First-principles data

Within HISS, La$_2$CuSi(11$\bar{2}$0) [R3m, #160] (d$_{slab}$ = 6.3 Å) is found to have a calculated band gap of 0.0 eV.
Within PBEsol, Pb$_2$GeTe$_3$ [C2/m, #12] is found to have a calculated band gap of 0.3 eV.
Pd$_3$AuZn$_4$(110) [P4/mmm, #123] (d$_{slab}$ = 4.1 Å) was studied in r2SCAN, where its calculated band gap equals 0.0 eV.
Ba$_2$ZrTaO$_6$ [Fm$\bar{3}$m, #225] was studied in LDA, where its calculated band gap equals 0.0 eV.
Within HSEsol+SOC, ordered PbCdS$_{1.5}$Te$_{0.5}$(010) [Cm, #8] (d$_{slab}$ = 6.1 Å) (remark: doubtful: the cells may differ in a second way, such as a distortion that only some of them made, so their differences needn't come from the stated change) is found to have a calculated band gap of 2.1 eV.
Mg$_2$Sn$_5$(100) [P4/mbm, #127] (d$_{slab}$ = 10.4 Å) was studied in r2SCAN, where its calculated band gap equals 0.0 eV.
Al$_4$C$_3$ [C2/m, #12] was studied in PBEsol+D3(BJ), where its calculated band gap equals 1.2 eV. Experiment gives Al4C3 (R-3m) a band gap of 2.3 eV (single crystal, optical absorption).
A thin film exposing the (110) face of BaY$_2$Ag$_3$ (~8 Å thick, indexed on the ordered crystal's axes, outermost Ba replaced by Eu) was studied in HSE06, where its calculated band gap equals 0.0 eV.
Within HSE06, the (100) surface of CrRh [Cmmm] (5.7 Å film) is found to have a calculated band gap of 0.0 eV.
A thin film exposing the (11$\bar{2}$0) face of NaTiS$_2$ (~10 Å thick, outermost Na replaced by K) was studied in LDA, where its calculated band gap equals 0.0 eV.
The (11-20) surface of Ga4BAs4Sb [R3m] (7.9 Å film) was studied in HISS, where its calculated band gap equals 1.6 eV.
Within HSE06+D3, InSb$_3$Se$_2$Te$_4$ [Pm, #6] is found to have a calculated band gap of 0.6 eV.
Within HSEsol, the (110) surface of Fe2Pt3Ni [P4/mmm] (5.7 Å film) is found to have a calculated band gap of 0.0 eV.
Within HSE06, the (100) surface of InAu5Sb2 [P21/m] (9.7 Å film) is found to have a calculated band gap of 0.0 eV.
The (11-20) surface of CoNi5 [P-6m2] (7.3 Å film) was studied in r2SCAN, where its calculated band gap equals 0.0 eV.
Within HISS+SOC, the (001) surface of Pb2HgF6 [Immm] (12.2 Å film) is found to have a calculated band gap of 4.9 eV.
Sr3SSe2 [P-3m1] was studied in LDA, where its calculated band gap equals 2.3 eV.
Within HSE06, the (11-20) surface of W2RuIr4Cu [P3m1] (4.1 Å film) is found to have a calculated band gap of 0.0 eV.
Rh$_5$In$_6$(001) [Immm, #71] (d$_{slab}$ = 6.8 Å) was studied in HSE06, where its calculated band gap equals 0.0 eV.
FeCo$_3$Pd$_2$ [P$\bar{3}$m1, #164] was studied in PBEsol, where its calculated band gap equals 0.0 eV.
The (11-20) surface of InAuSb2 [P3m1] (8.6 Å film) was studied in PBEsol+D3(BJ), where its calculated band gap equals 0.0 eV.
NbPt$_2$(110) [Immm, #71] (d$_{slab}$ = 9.1 Å) was studied in HISS, where its calculated band gap equals 0.0 eV.
Within HSE06, Bi$_4$Y$_3$InO$_{12}$ [P1, #1] is found to have a calculated band gap of 4.2 eV.
Within r2SCAN, CrCuMn$_2$O$_4$F$_4$ [Immm, #71] is found to have a calculated band gap of 0.0 eV.
Within HSE06, the (110) surface of CaY4Rh5 [P4/mmm] (9.6 Å film) is found to have a calculated band gap of 0.0 eV.
Ca$_2$CdSb$_2$(110) [Pnma, #62] (d$_{slab}$ = 7.7 Å) was studied in BEEF-vdW, where its calculated band gap equals 0.6 eV.
InSnI$_3$(110) [C2/m, #12] (d$_{slab}$ = 8.6 Å) was studied in HISS+SOC, where its calculated band gap equals 2.8 eV.
Within HISS+SOC, the (110) surface of TiPt2Al [P4/mmm] (8.0 Å film) is found to have a calculated band gap of 0.0 eV.
Ag$_3$Ga$_2$(10$\bar{1}$1) [R$\bar{3}$, #148] (d$_{slab}$ = 12.0 Å) was studied in PBEsol, where its calculated band gap equals 0.0 eV.
YZnAsO [R$\bar{3}$m, #166] was studied in r2SCAN+D3(BJ)-ATM, where its calculated band gap equals 1.1 eV. In experiments on YZnAsO (P4/nmm), the band gap is 1.9 eV (optical).
Within TM, La$_8$AgSn$_2$ [C2/m, #12] is found to have a calculated band gap of 0.0 eV.
Within HSE06, Cs$_2$IrClBr$_5$(100) [I4mm, #107] (d$_{slab}$ = 14.7 Å) is found to have a calculated band gap of 1.0 eV.